First-principles data

* AuAg2Sn (P-6m2): DFT-PBEsol volume per atom 21.1 Å³/atom
* L12 Ni3Ge (Pm-3m): DFT-PBE (remark: doubtful) DOS near EF (about ±0.2 eV) 0.482 states/eV per atom
* Zn2SSe (P-4m2), +0.75% biaxial strain in the (110) plane: GLLB-SC reciprocal of the direction-averaged inverse hole effective mass 0.358 m_0
* Pb3HfZrO7 (I4mm): LAK (remark: doubtful: it includes the strain energy of another functional's geometry) heat of formation -2.58 eV atom⁻¹
* Cu2WS4, ultrathin sheet: DFT-HSE06 ionization potential (IP) 6.42 eV
* Na5CoO4 (Pmn2_1): DFT-r2SCAN highest spin moment of any atom 2.910 μ_B
* Zr4SSe6Te (P3m1), +1% biaxial strain in the (0001) plane: GFN1-xTB (tight binding) (remark: doubtful: it relaxed to a cell whose proportions differ from the given one's by over 8%) DOS near EF (about ±0.4 eV) 0.533 states/eV per atom, strain-induced change in total energy 1.442 meV per atom, ⟨σ∥⟩ (tension positive) 0.863 GPa
* LaNbO3 (Pm-3m): vdW-DF-cx Poisson's ratio from the Hill-averaged bulk and shear moduli 0.419
* Ba4PbTi5O15 (P4/mmm), -1% uniaxial strain along [110]: DFT-r2SCAN strain-induced change in total energy 1.290 meV per atom, uniaxial stress σ (positive in tension) -3.007 GPa
* YAlO3 (R32), +1.2% uniaxial strain along [1-100]: DFT-PBEsol strain-induced change in total energy 1.108 meV per atom, uniaxial stress σ (positive in tension) 2.621 GPa
* BaHgF4 (R-3m): DFT-PBEsol volume per atom 16.8 Å³/atom
* In3As2Sb (P3m1): rSCAN heat of formation -0.31 eV atom⁻¹
* orthorhombic NiGe (Pnma), -2% biaxial strain in the (010) plane: DFT-PBE lattice parameter along the a axis 5.285 Å, b-axis lattice constant 3.575 Å, length of lattice vector c 5.725 Å, crystallographic density Dx 8.064 g cm⁻³, average nearest-neighbor distance ⟨dNN⟩ 2.344 Å, minimum distance from Ni to its nearest neighbors 2.344 Å; vs experiment: NiGe (Pnma): a = 5.381, b = 3.428, c = 5.811 Å (diffraction, on the paper's own axes)
* Cu2ReBr6, sheet: DFT-PBEsol ionization potential (IP) 5.26 eV
* Cu2CdSiTe4 (I-42m), at 4 GPa: DFT-PBEsol lattice parameter along the a axis 5.979 Å, length of lattice vector c 11.52 Å, crystallographic density Dx 6.277 g cm⁻³, average nearest-neighbor distance ⟨dNN⟩ 2.527 Å; vs experiment: Cu2CdSiTe4 (tetragonal, I-42m) at ambient pressure: a = 6.073 Å, density = 5.8811 g/cm³ (calculated from X-ray cell)
* CsLaTe2 (R-3m): DFT-PBEsol crystallographic density Dx 5.243 g cm⁻³, average nearest-neighbor distance ⟨dNN⟩ 3.358 Å, lattice parameter along the a axis 4.689 Å, length of lattice vector c 26.30 Å, mean bond length between the Cs site and its 6 nearest neighbours 3.787 Å
* MgGeNBi (P3m1): DFT-PBEsol volume per atom 21.5 Å³/atom
* CoNi2Cu2 (R3m): DFT-r2SCAN magnetic moment 0.59 μB per atom
* LiBO2 (P2_1/c), -0.75% uniaxial strain along [001]: DFT-PBEsol d_max from O to its first coordination shell 1.413 Å, average transverse strain 0.030 %
* In2AlAs3 (P3m1), -3% uniaxial strain along [1-100]: DFT-PBEsol volume per atom 25.9 Å³/atom
* MgSnS2 (P4/mmm), on the lattice of MgSnSe2: MACE-MPA-0 (machine-learned potential) GH 18.10 GPa, Hill Young's modulus EH 46.21 GPa, C11 60.18 GPa, C12 18.07 GPa, C13 25.74 GPa, C33 50.64 GPa
* Co2AlNi (Pmmm): DFT-PBE heat of formation -0.17 eV atom⁻¹
* PbHgSeTe (P3m1): DFT-PBEsol heat of formation -0.14 eV atom⁻¹
* MnFeCo (P3m1): SevenNet-0 (machine-learned potential) heat of formation -0.06 eV atom⁻¹
* MoSe2, ultrathin sheet, +1% uniaxial strain along a shortest lattice vector, other dimensions held: DFT-PBE average nearest-neighbor distance ⟨dNN⟩ 2.540 Å, geometric thickness (center to center of the outermost atoms) 3.328 Å, minimum distance from Se to its nearest neighbors 2.540 Å, d_max from Se to its first coordination shell 2.547 Å
* B2NP (P-6m2): rev-vdW-DF2 crystallographic density Dx 2.253 g cm⁻³, average nearest-neighbor distance ⟨dNN⟩ 1.686 Å, lattice parameter along the a axis 2.920 Å, length of lattice vector c 6.649 Å, mean bond length between the B site and its 3 nearest neighbours 1.686 Å
* CaMgW2S8 (I-4): PET-OMAD-S (machine-learned potential) (remark: without LO-TO splitting) maximum zone-center phonon frequency (no LO-TO splitting) 465 cm⁻¹
* In6GaAlN8 (Pm), -1.5% biaxial strain in the (001) plane: GFN1-xTB (tight binding) strain-induced change in total energy 3.442 meV per atom, ⟨σ∥⟩ (tension positive) -2.205 GPa
* Pb3ZrNb2O9 (Cmmm), +2.4% biaxial strain in the (001) plane: PET-OMat-S (machine-learned potential) volume per atom 14.6 Å³/atom
* YIn2Ga9N12 (P1), +1.5% biaxial strain in the (010) plane: DFT-PBE calculated minimum vertical band gap 1.051 eV
* PbSnO2 (Cmc2_1), at 1.5 GPa: rVV10 (remark: doubtful: the k-points may have missed a band edge, or a crossing of bands) electron effective mass m* 0.27 m_0
* MnFe3Pd2Co2 (P4mm): PET-OMat-S (machine-learned potential) GH 67.95 GPa, Hill Young's modulus EH 179.0 GPa, C11 234.7 GPa, C12 96.53 GPa, C13 147.3 GPa, C33 223.1 GPa